Calculated properties

crystal & space group & case & theory & result & experiment \\
\hline
Ag$_2$SiTe$_3$ & Imm2, no. 44 & (010) face, 6.5 Å thick film & DFT (PBEsol) & surface energy 0.2 J/m² & - \\
Ge$_4$SSe$_3$ & Pc, no. 7 & neutral point defect $\mathrm{Va_{Ge}}$ (site 4 of 4), 32 atoms/cell & r2SCAN+rVV10 & calculated widest gap near the Fermi level 0.833 eV; calculated gap between filled and empty levels 0.354 eV & GeS0.25Se0.75 (alloy, Pnma): band gap 1.27 eV (nanostructure, diffuse reflectance) \\